1. Ba2B6O13H4 (P2_1): rev-vdW-DF2 enthalpy of formation -2.38 eV per atom
2. V2NaO4 (C2/c): BLYP enthalpy of formation -2.37 eV per atom
3. TlTiO(PO4) (thallium titanyl phosphate) (Pna2_1): PBEsol enthalpy of formation -2.41 eV per atom
4. HgTlCl3 (Pnma): r2SCAN+D3 (remark: D3 may have made this false) enthalpy of formation -1.02 eV per atom
5. RhSb3 (rhodium triantimonide) (Im-3): RPBE enthalpy of formation -0.38 eV per atom [measured: formation enthalpy -135.2 kJ/mol (powder, high-temperature direct synthesis calorimetry)]
6. TeCl4 (tellurium tetrachloride) (C2/c): PBE (remark: it relaxed far from the starting structure) enthalpy of formation -0.66 eV per atom [measured: formation enthalpy -326.4 kJ/mol (298 K)]
7. FeGa3 (P42/mnm): r2SCAN+rVV10 enthalpy of formation -0.11 eV per atom [measured: formation enthalpy -0.257 eV/atom (powder, 298 K, direct synthesis calorimetry)]
8. Ca2Ge (Pnma): revPBE+D3 enthalpy of formation -0.70 eV per atom
9. δ-vanadium nitride: rVV10 enthalpy of formation -1.01 eV per atom [measured: formation enthalpy -217.2 kJ/mol (298 K)]
10. Bi2Mg2Ca (P-3m1): r2SCANh enthalpy of formation -0.74 eV per atom
11. WAl4 (Cm): HSE06, corrected for spin-orbit coupling enthalpy of formation -0.18 eV per atom
12. InRbS2 (C2/c): PBE enthalpy of formation -0.97 eV per atom